First-principles data

1. NdPdPb2 (Cmcm): MS0 magnetic moment 0.9 μB/atom
2. trigonal Ni-Cu-Al compound Ni3Cu3Al2 (P3m1), Pd replacing Ni (Pd_Ni) (next to 12 Ni), 8.33% Pd substitution: GAM density of states within about 0.4 eV of the Fermi level 0.795 states/eV per atom, spin polarisation near the Fermi level -50.03 %, net spin moment of the cell 5.62 μB, largest spin moment on one atom 0.763 μB
3. cubic rubidium potassium phosphide RbK2P (110) (Fm-3m), d_slab = 16.8 Å: PBEsol ionization potential 2.4 eV
4. tetragonal CrBO4 (I-4): HSE06 largest spin moment on one atom 1.010 μB
5. rhombohedral Al2B5N7 (R3m), C replacing N (C_N) (site 4 of 7), 14.3% C substitution: rev-vdW-DF2 calculated widest gap near the Fermi level 0.831 eV, calculated gap between filled and empty levels 0.000 eV
6. trigonal mercury zinc telluride Hg2ZnTe3 (P3m1): PBEsol formation energy -0.2 eV/atom
7. Cu2MnSiS4 (I-42m): SevenNet-0 (machine-learned potential) volume 19 Å³/atom
8. chalcostibite copper antimony disulfide, Ru replacing Cu (Ru_Cu), 1 of 8 replaced: HSE06 calculated widest gap near the Fermi level 0.458 eV, calculated gap between filled and empty levels 0.458 eV, net spin moment of the cell 1 μB, largest spin moment on one atom 0.644 μB [measured: CuSbS2 (Pnma): optical gap 1.4 eV (taken as an indirect edge, at an unstated temperature, by diffuse reflectance, on a powder)]
9. InAl2NAs2 (I-4m2), neutral As vacancy, 30-atom cell: CAM-B3LYP calculated widest gap near the Fermi level 2.837 eV, calculated gap between filled and empty levels 2.837 eV, net spin moment of the cell 1 μB, largest spin moment on one atom 0.050 μB
10. tetragonal Ti-Ta-Nb-Ru compound Ti3Ta2NbRu6 (P4mm), neutral Ru vacancy (V_Ru) (next to 2 Nb and 6 Ti), simulation box of 24 atoms: PBEsol density of states within about 0.4 eV of the Fermi level 0.772 states/eV per atom
11. orthorhombic scandium monogermanide (001) (Pnma), d_slab = 5.4 Å: PBEsol work function 3.7 eV
12. trigonal indium telluride In2Te (P-3m1), neutral In self-interstitial (In_i), simulation box of 54 atoms: r²SCAN+SOC (remark: doubtful) density of states within about 0.4 eV of the Fermi level 0.299 states/eV per atom
13. tetragonal cadmium tin sulfide Cd4SnS5 (110) (I4/mmm), d_slab = 10.9 Å: HSE06 ionization potential 4.8 eV
14. cubic zirconium aluminum oxide Zr3Al2O (P4_132): r²SCAN volume 17 Å³/atom
15. Y2Ru3Co (R-3m), Hf substituting for Y, 25% Hf: PBEsol density of states within about 0.4 eV of the Fermi level 1.084 states/eV per atom, spin polarisation near the Fermi level -12.90 %, net spin moment of the cell 0.842 μB, largest spin moment on one atom 0.557 μB
16. monoclinic Ge4Sb2Te5Se (Pm): r²SCAN+rVV10 calculated band gap 0.0 eV
17. tetragonal Yb4H4BrCl3 (I4mm): r²SCAN shear modulus (Hill average) 20.71 GPa, Young's modulus (Hill average) 50.23 GPa, energy of mixing from YbHCl and YbHBr in the P4/nmm structure 7.589 meV/atom, Poisson's ratio (Hill average) 0.213, longitudinal speed of sound in a polycrystal 2.830 km/s, transverse speed of sound in a polycrystal 1.709 km/s
18. TiAgZnIn (P4mm), (110) surface, 6.3 Å film: PBEsol surface energy 1.3 J/m2
19. rhombohedral strontium magnesium rhodium oxide Sr2MgRhO6 (R-3), S replacing O (S_O), 1 of 18 replaced: OFR2 (remark: not the ground state) density of states within about 0.4 eV of the Fermi level 0.436 states/eV per atom, spin polarisation near the Fermi level -11.35 %, net spin moment of the cell 8.705 μB, largest spin moment on one atom 1.305 μB
20. orthorhombic Ta-W compound Ta5W (010) (Cmmm), d_slab = 13.8 Å: HSE06 work function 4.9 eV
21. cubic Rh-Ag compound RhAg7 (Fm-3m): HISS density of states within about 0.4 eV of the Fermi level 0.281 states/eV per atom
22. monoclinic sodium lithium nitride NaLi3N12 (C2/m): r²SCAN+D3(BJ) (remark: doubtful: it includes the strain energy of another functional's geometry) energy of mixing from LiN3 and NaN3 in the C2/m structure 10.71 meV/atom
23. Y2HfZrN4 (P2/m), neutral Y vacancy (site 1 of 2), 64-atom cell, from the pure elements: LDA (remark: doubtful: it includes the strain energy of another functional's geometry) formation energy 4.1 eV
24. NbZnGa (P4/nmm): r²SCAN lattice constant a 3.690 Å, lattice constant c 6.841 Å, density 8.128 g/cm³, mean distance to the nearest neighbour 2.581 Å, shortest distance between two atoms 2.566 Å
25. orthorhombic HfTiGe2O8 (Imm2), neutral antisite Ti on the Ge sublattice (Ti_Ge) (site 2 of 2), 24 atoms per supercell, pure elements as reference: LDA formation energy -4.4 eV
26. trigonal magnesium orthogermanate (P-3m1): SevenNet-0+D3(BJ) (machine-learned potential) elastic constant C44 60.85 GPa, highest zone-centre vibration of the computed cell 768.2 cm⁻¹, Poisson's ratio (Hill average) 0.273, longitudinal speed of sound in a polycrystal 7.049 km/s, transverse speed of sound in a polycrystal 3.939 km/s, elastic Debye temperature 585.7 K [measured: Mg2GeO4 (olivine structure, Pnma): longitudinal speed of sound 7.4 km/s (polycrystal, bulk density 3.97 g/cm3), transverse speed of sound 4.4 km/s (polycrystal, bulk density 4.028 g/cm3)]
27. orthorhombic Ti-In compound Ti5In (Cmmm): HSE06 calculated band gap 0.0 eV
28. plattnerite (lead dioxide), Se replacing O (Se_O), 1 of 16 replaced: SCAN+rVV10 calculated gap between filled and empty levels 0.146 eV
29. monoclinic In7As2Sb5 (C2/m), neutral In vacancy (V_In) (site 1 of 4), 42 atoms per supercell, pure elements as reference: r²SCAN (remark: doubtful) formation energy 0.6 eV
30. tetragonal yttrium nickel arsenide YNi4As2 (P4_2/mnm), neutral As vacancy (V_As), 28 atoms per supercell, pure elements as reference: SevenNet-l3i5 (machine-learned potential) formation energy 2.3 eV
31. RuB, (11-20) film, about 7 Å thick, with Os for the outermost Ru: r²SCAN calculated band gap 0.0 eV
32. rhombohedral mercury zinc sulfide HgZn2S3 (11-20) (R3m), d_slab = 7.8 Å: LDA ionization potential 6.2 eV